According to r2SCAN+D3(BJ), body-centered tetragonal ZnO has a mean atomic volume of 12.2 Å³/atom. When ZnO (P63mc) is measured, the volume is 11.80 Å³/atom (diffraction).
According to GGA-PBE, fcc Ag has a mean atomic volume of 17.8 Å³/atom. As measured, it has a volume of 17.05 Å³/atom (293 K, diffraction).
According to GGA-PBEsol, rhombohedral LaOF has a mean atomic volume of 15.6 Å³/atom. Experiment gives it a volume of 15.96 Å³/atom (diffraction).
At the GGA-PBEsol level, Ni2GeO4 (Fd-3m) shows a mean atomic volume of 9.9 Å³/atom.
At the r²SCAN level, SnSSe (Imma) shows a mean atomic volume of 25.4 Å³/atom.
According to r²SCAN, cubic GaAs has a mean atomic volume of 22.9 Å³/atom. As measured, it has a volume of 22.59 Å³/atom (diffraction).
At the SevenNet-0 (machine-learned potential) level, triclinic B1 Cs4 Ga3 Se12 (P1) shows a mean atomic volume of 34.5 Å³/atom.
At the GGA-PBEsol level, hexagonal CdTe shows a mean atomic volume of 34.2 Å³/atom. In experiments on CdTe (F-43m), the volume is 34.01 Å³/atom (diffraction).